Computed values

Compound & Space group & Functional & Result & experiment \\
\hline
tetragonal USr2O2N2 & I4/mmm & r2SCAN shifted to the HSE06 gap+SOC & refractive index at 589 nm (across c) 2.82; refractive index at 589 nm (along c) 2.21 & - \\
triclinic C17H20F2N4O3S & P1 & r2SCAN+rVV10 & elastic constant (C44) 17.9 GPa; elastic constant (C55) 6.0 GPa; elastic constant (C66) 9.3 GPa; elastic constant (C14) 0.6 GPa; elastic constant (C15) -3.4 GPa; elastic constant (C16) 1.2 GPa & - \\
orthorhombic NpCmPo6 & Amm2 & r2SCAN+rVV10 & volume 34 Å³ per atom & - \\
monoclinic Bi3AuPd6 & C2/m & r2SCAN meta-GGA & permittivity at 633 nm (ε1) -4.7; permittivity at 633 nm (ε2) 20 & - \\
trigonal IrPdLaO6 & P-31c & r2SCAN shifted to the HSE06 gap & refractive index at long wavelengths 2.72; electronic permittivity 7.40; refractive index at 589 nm 2.90; birefringence at long wavelengths 0.336; birefringence at 589 nm 0.665; onset of direct absorption at 1 per μm 1.58 eV & - \\
cubic IrBaSb & P2_13 & r2SCAN+rVV10 & reflectance (450 nm) 49 %; reflectance (550 nm) 54 %; reflectance (633 nm) 44 %; reflectance (650 nm) 43 % & - \\
triclinic C14H24Ag2F4O4S4 & P-1 & r2SCAN+rVV10 shifted to the HSE06 gap & refractive index at 589 nm (at 19° from a) 1.70; refractive index at 589 nm (at 53° from c) 1.74; refractive index at 589 nm (at 33° from b) 1.75 & - \\
double perovskite OsNd2LiO6 & - & r2SCAN meta-GGA & elastic constant (C11) 204 GPa; elastic constant (C12) 91.5 GPa; elastic constant (C13) 88.4 GPa; elastic constant (C22) 152 GPa; elastic constant (C23) 97.1 GPa; elastic constant (C33) 212 GPa & - \\
cubic SnNi4Lu & F-43m & r2SCAN meta-GGA & field gradient Vzz (Lu) 0.00 ×10²¹ V/m²; field gradient Vzz (Ni) -4.73 ×10²¹ V/m²; field gradient's asymmetry (Ni) 0.00; quadrupole coupling size (Ni) 18.5 MHz; highest NQR line (Ni) 9.26 MHz; field gradient Vzz (Sn) 0.00 ×10²¹ V/m² & - \\
cubic MnRb2F6 & - & HSE06 hybrid DFT & sizes of the largest moments within atomic spheres (Mn) 2.53 μB & - \\
trigonal Ac2O2Se & P-3m1 & r2SCAN meta-GGA & volume 23 Å³ per atom & - \\
tetragonal ZnPtIrV & P4mm & r2SCAN meta-GGA & width of hyperbolic range 0.00 eV; mean interband ε2 from 800 to 2500 nm 44 & - \\
orthorhombic Al5Cu2La & Immm & r2SCAN meta-GGA & unscreened plasma energy of free electrons 4.25 eV; least unscreened plasma energy over polarisations 3.87 eV; lowest plasmon 14.37 eV; sunlight absorbed by an opaque piece 37 %; daylight through a 10 nm film 13 %; width of hyperbolic range 0.00 eV & - \\
tetragonal GaCaSr2 & P4/mmm & r2SCAN meta-GGA & colour CIELAB (L*) 83; colour CIELAB (a*) 3; colour CIELAB (b*) 13; colour CIELAB (C*) 13 & - \\
monoclinic PdK2Br4F2 & C2/m & r2SCAN+rVV10 & mean Bader basin volume (K) 20.8 Å³; mean Bader basin volume (Pd) 12.8 Å³; mean Bader basin volume (Br) 34.5 Å³; mean Bader basin volume (F) 17.0 Å³ & - \\
Tl2Cr2O7 & P-1 & r2SCAN meta-GGA & mean electron effective mass 4.10 electron masses & - \\
KNaSc2Cl8 & P2/m & r2SCAN+rVV10 & energy above hull 61 meV/atom; cohesive energy 4.12 eV/atom; density 2.31 g/cm³ & - \\
triclinic C8H8NO9Pr & P-1 & r2SCAN+rVV10 & elastic constant (C44) 12.7 GPa; elastic constant (C55) 12.6 GPa; elastic constant (C66) 25.2 GPa; elastic constant (C14) 5.9 GPa; elastic constant (C15) 4.7 GPa; elastic constant (C16) 2.4 GPa & - \\
orthorhombic CrY3C3 & Cmcm & r2SCAN meta-GGA & bulk modulus 124 GPa & - \\
monoclinic CePb2F8 & C2/m & r2SCAN+rVV10 & formation energy -3.3 eV per atom & - \\
monoclinic C12H17ClFNO & P2_1 & r2SCAN+rVV10 & energy above hull 151 meV/atom; cohesive energy 4.59 eV/atom; density 1.42 g/cm³ & - \\
monoclinic Mg2Ag3P5O16 & P2/c & r2SCAN meta-GGA & volume 13 Å³ per atom & - \\
orthorhombic Sr7GeN6 & Pbcn & r2SCAN meta-GGA & volume 19 Å³ per atom & volume = 18.76 Å³/atom (293 K, diffraction) \\
Zr6Fe2Ir & Immm & r2SCAN meta-GGA & states at the Fermi level 0.82 per eV per atom & - \\